KHgAs (P63/mmc): theory against experiment

Volume
- calculated, DFT (PBEsol): 29.5 Å³/atom
- calculated, SevenNet-l3i5 (machine-learned potential): 31.68 Å³/atom
- calculated, PET-OMAD-S (machine-learned potential): 29.39 Å³/atom
- calculated, DFT-LDA: 26.39 Å³/atom
- calculated, hybrid DFT (HSE06): 30.52 Å³/atom
- calculated, HSEsol: 29.26 Å³/atom
- calculated, PET-MAD-S 1.6 (machine-learned potential): 29.73 Å³/atom
- calculated, r²SCAN+rVV10: 28.96 Å³/atom
- calculated, MACE-MPA-0 (machine-learned potential): 31.45 Å³/atom
- calculated, DFT (PBE): 31.46 Å³/atom
- calculated, DFT (r2SCAN): 29.88 Å³/atom
- experiment: 29.24 Å³/atom (diffraction)